DFT results

[PBE+D3] In3GaP4 (P-4m2), -1.6% biaxial strain in the (001) plane: volume = 24.1 Å³/atom
[r2SCAN meta-GGA] geikielite (MgTiO3): volume = 10.2 Å³/atom [measured: volume = 10.26 Å³/atom (diffraction)]